First-principles data

At the PBEsol level, 2H-CuScO2 (remark: without LO-TO splitting) shows a top optical phonon of 741 cm-1.
According to LC-ωPBE, Li2SiSeS2 [Cc, monoclinic] has a transverse speed of sound in a polycrystal of 2.706 km/s and an elastic Debye temperature of 330.3 K.
At the BEEF-vdW level, CoTiGe [P-62m, hexagonal] (+1.2% biaxial strain in the (0001) plane) shows a volume of 14.0 Å³/atom.
At the r2SCAN level, PdRb2S2 [Immm, orthorhombic] shows a volume of 26.5 Å³/atom.
According to r2SCAN, BiRb2SbO4 [C2, monoclinic] has a shortest distance from Bi to its first shell of neighbours of 2.086 Å and a longest distance from Bi to its first shell of neighbours of 2.310 Å.
At the PBEsol level, Zn2MnBa2As2O2 [I4/mmm, tetragonal] (-1% biaxial strain in the (001) plane) shows a density of states within about 0.2 eV of the Fermi level of 0.352 states/eV per atom, a spin polarisation near the Fermi level of -76.41 %, a largest spin moment on one atom of 3.717 μB, an energy relative to the unstrained cell of 0.882 meV/atom and a mean in-plane stress, positive in tension of -0.817 GPa.
At the rVV10 level, TaS2 [R-3m, rhombohedral] (remark: without LO-TO splitting) shows a top optical phonon of 361 cm-1. Experiment gives TaS2 (2H, P63/mmc) a highest zone-centre phonon of 404 cm⁻¹ (single crystal, 300 K, Raman spectroscopy).
At the WC level, ZnSiN2 [R-3m] (remark: doubtful: it includes the strain energy of another functional's geometry) shows an energy of formation of -0.45 eV/atom.
According to PBEsol, LaFe2Ge2 [I4/mmm] has a volume of 16.7 Å³/atom.
According to PBEsol, AuRb3Br2 [Immm, orthorhombic] has a volume of 40.4 Å³/atom.
According to LDA, GaZn2AuLa [I-4m2, tetragonal] has a density of states within about 0.2 eV of the Fermi level of 0.716 states/eV per atom.
According to PBEsol, ZrSi2 [Cmcm, orthorhombic] (-1.5% uniaxial strain along [100]) has a volume of 16.2 Å³/atom. In experiments on unstrained ZrSi2 (Cmcm), the volume is 16.71 Å³/atom (diffraction).
At the r2SCAN level, Hg2MgSe3 [Cmc21, orthorhombic] shows a mean electron mass of 0.08 m_e.
At the HISS level, SrRu2O6 [P-31m] shows a volume of 13.3 Å³/atom.
According to B3LYP, CrMgO4 [I41/amd, tetragonal] has a calculated smallest direct gap of 3.517 eV.
According to HSE06, Rb6H4IBr [C2/m] (remark: doubtful) has a hole mass (harmonic mean over directions) of 2.667 m_e.
According to r2SCAN, TaScMg2O6 [R3, rhombohedral] (+0.75% biaxial strain in the (0001) plane) has a static permittivity of 18.5.
According to PBEsol, ordered Cd2PbS0.5Se2.5 [P3m1, trigonal] (remark: without LO-TO splitting) has a top optical phonon of 208 cm-1.
According to r2SCAN, Cu3RuLa2 [R-3m, rhombohedral] has a density of states within about 0.2 eV of the Fermi level of 0.584 states/eV per atom, a Drude plasma energy (mean over directions) of 3.600 eV, a Drude plasma energy (in the basal plane) of 3.776 eV, a Drude plasma energy (along c) of 3.218 eV, a resistivity times mean free path, ρλ (mean over directions) of 14.73 10⁻¹⁶ Ω m² and a resistivity times mean free path, ρλ (in the basal plane) of 13.40 10⁻¹⁶ Ω m².
According to EAM (force field), Al3Cu6Mo2Ta [Cmmm, orthorhombic] (remark: doubtful: it relaxed to a cell whose proportions differ from the given one's by over 8%) has an elastic Debye temperature of 291.2 K.
According to EAM (force field), AuPd3 [I4/mmm, tetragonal] (-0.75% biaxial strain in the (100) plane) has an energy relative to the unstrained cell of 0.673 meV/atom and a mean in-plane stress, positive in tension of -0.969 GPa.
At the rev-vdW-DF2 level, W3Nb [Immm, orthorhombic] (at 8 GPa) shows a volume of 15.9 Å³/atom.
At the PBEsol level, NiCu2In [P4/mmm] shows an elastic constant C13 of 121.1 GPa, an elastic constant C33 of 190.5 GPa, an elastic constant C44 of 69.63 GPa, a Poisson's ratio (Hill average) of 0.346, a longitudinal speed of sound in a polycrystal of 4.772 km/s and a transverse speed of sound in a polycrystal of 2.314 km/s.
At the PBEsol level, PbSrF6 [Fm-3m, cubic] shows a volume of 22.3 Å³/atom. When PbSrF6 (P42/mmc) is measured, the volume is 15.20 Å³/atom (diffraction).